DFT results

## RbCuMnTe2 (space group F222)
mBJ results
maximum spin magnetic moment on a single atom: 4.158 Bohr magnetons

## NiGeO3 (space group R-3), (0001) surface, 18.2 Å film
N12 results
maximum spin magnetic moment on a single atom: 1.518 Bohr magnetons

## Heusler CeCu2In
DFT-r2SCAN results
remark: doubtful: the run may have ended in a false, metastable or unconverged electronic or spin state
maximum spin magnetic moment on a single atom: 0.003 Bohr magnetons
observed: ordered moment = 0.4 μB (single crystal, for Ce, neutron scattering)

## CsRbCdNiF6 (space group F-43m)
B1WC results
remark: not the ground state
maximum spin magnetic moment on a single atom: 1.754 Bohr magnetons
E_mix (ref. Rb2CdNiF6 and Cs2CdNiF6, both Fm-3m): 2.172 meV atom⁻¹

## orthorhombic perovskite ScVO3
DFT-PBEsol results
maximum spin magnetic moment on a single atom: 1.508 Bohr magnetons

## NaTbS2 (space group R-3m)
DFT-HSE06 results
maximum spin magnetic moment on a single atom: 5.985 Bohr magnetons

## LiH2OCl (space group Pmma), N substituting for O, 1 in 8
DFT-r2SCAN results
remark: doubtful
maximum spin magnetic moment on a single atom: 0.307 Bohr magnetons

## orthorhombic La2CoO4 (space group Cmce)
DFT-HSE06 results
maximum spin magnetic moment on a single atom: 2.687 Bohr magnetons
observed: ordered moment = 2.9 μB (for Co)

## namansilite (NaMnSi2O6), (001)-oriented surface, 10.4 Å film
DFT-PBEsol results
maximum spin magnetic moment on a single atom: 3.382 Bohr magnetons

## VSe2 (space group R3m)
r²SCAN+D3(BJ) results
maximum spin magnetic moment on a single atom: 1.103 Bohr magnetons

## SrH2S2 (space group P-3m1), neutral V_Sr, 45-atom cell
r²SCAN+D3(BJ) results
remark: doubtful: the result may have an error that comes from the set-up or the analysis
maximum spin magnetic moment on a single atom: 0.064 Bohr magnetons

## M-YTaO4 (space group C2/c), As substituting for O (3-fold site), 1 in 16
PBEsol+SOC results
remark: doubtful: differences from other cells or methods may come from unequal k-meshes, smearings or other settings
maximum spin magnetic moment on a single atom: 0.239 Bohr magnetons